Within r²SCAN, YPd5Al2 (space group I4/mmm) is found to have a D_calc of 8.92 g/cm³, a decomposition energy (negative if stable) of -36 meV atom⁻¹, a cohesive energy Ec of 4.93 eV/atom and a total density of states (TDOS) at EF of 0.24 per eV per atom. Within r²SCAN, epsilon-Fe3Ge is found to have a maximum magnetic moment on an individual atom of 2.67 Bohr magnetons, a magnetic polarization J of 1.81 T, a magnitude of the spin polarisation P at the Fermi energy of 25 % and a magnetic energy difference ΔE = E_other − EFM (lowest-energy other order) of 66 meV per magnetic atom. Experimentally, Fe3Ge (P63/mmc) has an ordered moment of 2 μB (hexagonal kagome, Mn3Sn type, for Fe) and a saturation moment per atom of 1.43 μB (Ni3Sn type). intermetallic MgCu4Zn8 (space group #139) was studied in a learned potential, Reuss's bound at 300 K, on a structure that the potential relaxed and DFT didn't, where its Reuss-averaged bulk modulus BR at 300 K (ML potential) equals 87.3 GPa. Within r²SCAN, the technetium aluminum boride TcAlB (space group #63) is found to have an E_form of -0.4 eV/atom. intermetallic Th3In5 (space group #63) was studied in r²SCAN, where its rms Fermi velocity equals 3.67 10⁵ m/s. Within PBE, for the best-conducting or the mean polarisation, intermetallic Cu5Sn (space group #155) (wavelength: 633, thickness: 10) is found to have a first plasmon energy Ep (best-conducting or mean polarisation) of 13.34 eV. ReSi2O3(PO4)3 (space group #2) was studied in r2SCAN+rVV10, where its net magnetization equals 0.0 μB/atom. Within r2SCAN+rVV10, Na2SnO2 (space group P21/c) is found to have a volume of 17 Å³ per atom. RbCrI3 (space group C2/c) was studied in r2SCAN+rVV10, where its maximum magnetic moment on an individual atom equals 3.67 Bohr magnetons, its magnetic polarization J equals 0.00 T and its magnetic energy difference ΔE = E_other − EFM (lowest-energy other order) equals -10 meV per magnetic atom. Within r2SCAN+rVV10, from the optical spectrum, the zinc fluoride Zn3F7 (space group #119) is found to have a plasma frequency of the Drude term of 1.68 eV. Within r2SCAN+rVV10, RbFeSe2 (space group C2/c) is found to have a maximum magnetic moment on an individual atom of 3.33 Bohr magnetons and a magnetic polarization J of 0.00 T. In experiments on RbFeSe2 (C2/c), the ordered moment is 2.66 μB (for Fe, by neutron diffraction). Within r²SCAN, NH4GaBr2 (space group P1) is found to have a net magnetization of 0.0 μB/atom. Zn2(TeO3)Cl2 (space group Pccn) was studied in r2SCAN+D4, where its D_calc equals 4.10 g/cm³ and its decomposition energy (negative if stable) equals -20 meV atom⁻¹. SrPd3 (space group Pm-3m) was studied in r²SCAN, where its volume equals 19 Å³ per atom. SnClF (space group Pnma) was studied in an independent-particle absorption spectrum (r2SCAN, shifted to HSE06's gap), where its birefringence value (Δn) at λ = 589 nm equals 0.108, its index of refraction at 589 nm equals 2.00 and its theoretical absorption onset offset E_onset − Eg equals 0.38 eV. Within r2SCAN+rVV10, the thallium molybdenum oxide Tl2MoO4 (space group #5) is found to have a net magnetization of 0.0 μB/atom. Within at 0 K, r2SCAN, NaWB3O8 (space group #1) is found to have a maximum clamped Pockels coefficient r^S of 10.60 pm/V, a max. n³r^S of 49.2 pm/V and a constant-strain n³r normalised by the permittivity along the field for the most favourable direction of 9.14 pm/V. ordered Ga0.5Al0.5P (space group #160) was studied in r²SCAN, where its D_calc equals 3.22 g/cm³, its decomposition energy (negative if stable) equals 3 meV atom⁻¹ and its cohesive energy Ec equals 3.93 eV/atom. Within r2SCAN+rVV10, P2O5 (space group #43) (remark: without LO-TO splitting) is found to have an ω_max(Γ) of 1358 cm⁻¹. intermetallic NbPdAu2 (space group #59) was studied in r²SCAN, where its D_calc equals 14.76 g/cm³, its decomposition energy (negative if stable) equals 37 meV atom⁻¹, its cohesive energy Ec equals 4.54 eV/atom and its total density of states (TDOS) at EF equals 0.66 per eV per atom. LuCuZnIn (space group F-43m) was studied in GGA-PBEsol, where its phonon-limited resistivity along the most conductive direction at 300 K equals 9.98 uOhm cm, its ratio of the resistivity along the least conductive direction to that along the most conductive equals 1.00, its resistivity due to phonon scattering at 77 K, calculated with Ziman's formula equals 2.01 uOhm cm, its relative temperature coefficient of the electron-phonon resistivity, d(ln ρ)/dT, at 300 K equals 0.35 % per K, its electron mean free time in the Drude model at 300 K equals 13.4 fs and its PBEsol plasma energy equals 6.04 eV. Within HSE, the copper bromide CuBr (space group #225) is found to have an E_form of -0.3 eV/atom. In experiments on CuBr (F-43m), the formation enthalpy is -104.6 kJ/mol (298 K). the radium barium niobium oxide RaBa3Nb2O9 (space group #176) was studied in HSE, where its theoretical smallest direct gap equals 5.16 eV. Within RPBE, intermetallic LuMg2Ga2 (space group #139) (compare: mixture) is found to have a RPBE equilibrium volume of 21.79 Å³ per atom and a formation energy computed using the RPBE functional of -0.282 eV/atom.